cubic CsCdCl3 (Pm-3m) was studied in PET-OMAD-S (machine-learned potential), where its volume equals 28.2 Å³/atom. In the lab, it shows a volume of 28.12 Å³/atom (diffraction).

Within PET-OMat-S (machine-learned potential), YAl2Si2 (P-3m1) is found to have a volume of 20.1 Å³/atom. In experiments on YAl2Si2 (P-3m1), the volume is 20.06 Å³/atom (diffraction).

Within GGA-PBE, indium germanide (In$_3$Ge) (Fm$\bar{3}$m, cubic) is found to have a volume of 26.0 Å³/atom.

Within GFN1-xTB (tight binding), RhCo3Si4 (R3) is found to have a volume of 12.2 Å³/atom.

Within PBE+U, Eu$_2$Cu$_2$Cd intermetallic (P4/mbm, tetragonal) is found to have a volume of 25.5 Å³/atom.

Within PET-OMat-S (machine-learned potential), wurtzite BP is found to have a volume of 11.8 Å³/atom. In experiments on BP (F-43m), the volume is 11.68 Å³/atom (diffraction).

Li$_2$PtGa intermetallic (F$\bar{4}$3m, cubic) (-3% biaxial strain in the (110) plane) was studied in GGA-PBEsol, where its volume equals 13.1 Å³/atom. As measured, unstrained Li2PtGa (F-43m) has a volume of 13.97 Å³/atom (diffraction).

indium gold phosphide (InAuP$_2$) (P$\bar{4}$m2, tetragonal) was studied in revTPSS, where its volume equals 21.8 Å³/atom.

CN$_2$Sr$_6$Te (P4/mmm, tetragonal) was studied in MACE-MPA-0 (machine-learned potential), where its volume equals 26.6 Å³/atom.

ZrNbN2 (I41/amd) (+2% biaxial strain in the (001) plane) was studied in PET-OMAD-S (machine-learned potential), where its volume equals 11.5 Å³/atom.

Within r2SCAN meta-GGA, yttrium carbide (Y$_2$C$_3$) (I$\bar{4}$3d, cubic) (+0.75% biaxial strain in the (001) plane) is found to have a volume of 14.2 Å³/atom.

Within r2SCAN meta-GGA, NSiWZr (R3m, rhombohedral) is found to have a volume of 14.3 Å³/atom.

Within EAM (force field), Ni$_4$Pd intermetallic (Immm, orthorhombic) is found to have a volume of 11.8 Å³/atom.

cubic O$_3$PbZr (started as Pmmm) was studied in SevenNet-0 (machine-learned potential), where its volume equals 14.9 Å³/atom. In experiments on O3PbZr (Pbam), the volume is 14.27 Å³/atom (100 K, diffraction).

stishovite (O$_2$Si) (at 9 GPa) was studied in MACE-MPA-0 (machine-learned potential), where its volume equals 7.9 Å³/atom. As measured, O2Si (P42/mnm) at ambient pressure has a volume of 7.75 Å³/atom (diffraction).

HfO$_8$Si$_2$Sn (I$\bar{4}$m2, tetragonal) was studied in WC, where its volume equals 10.8 Å³/atom.

Within GGA-PBEsol, Al$_3$B$_3$N$_8$Sc$_2$ (Pm, monoclinic) (at 4 GPa) is found to have a volume of 9.2 Å³/atom.

RuPtAgAl intermetallic (F$\bar{4}$3m, cubic) was studied in GGA-PBEsol, where its volume equals 14.6 Å³/atom.

MnBi intermetallic (P6$_3$/mmc, hexagonal) (spins ferromagnetic) was studied in GGA-PBE, where its volume equals 23.2 Å³/atom. Measurements on MnBi (P63/mmc) find a volume of 24.50 Å³/atom (diffraction).

Within GGA-PBE, In5P4As (Imm2) is found to have a volume of 27.0 Å³/atom.

Within r2SCAN meta-GGA, AuC$_2$CsN$_2$ (R$\bar{3}$, rhombohedral) is found to have a volume of 28.6 Å³/atom.

S$_5$Sb$_2$ (C2/m, monoclinic) was studied in GGA-PBEsol, where its volume equals 22.8 Å³/atom.

scandium indium gallium oxide (ScIn$_2$GaO$_6$) (R3, rhombohedral) was studied in GGA-PBE, where its volume equals 12.1 Å³/atom.

4H-Ge (P6$_3$/mmc, hexagonal) was studied in vdW-DF-cx, where its volume equals 23.8 Å³/atom. Experiment gives Ge (Fd-3m) a volume of 22.64 Å³/atom (298 K, diffraction).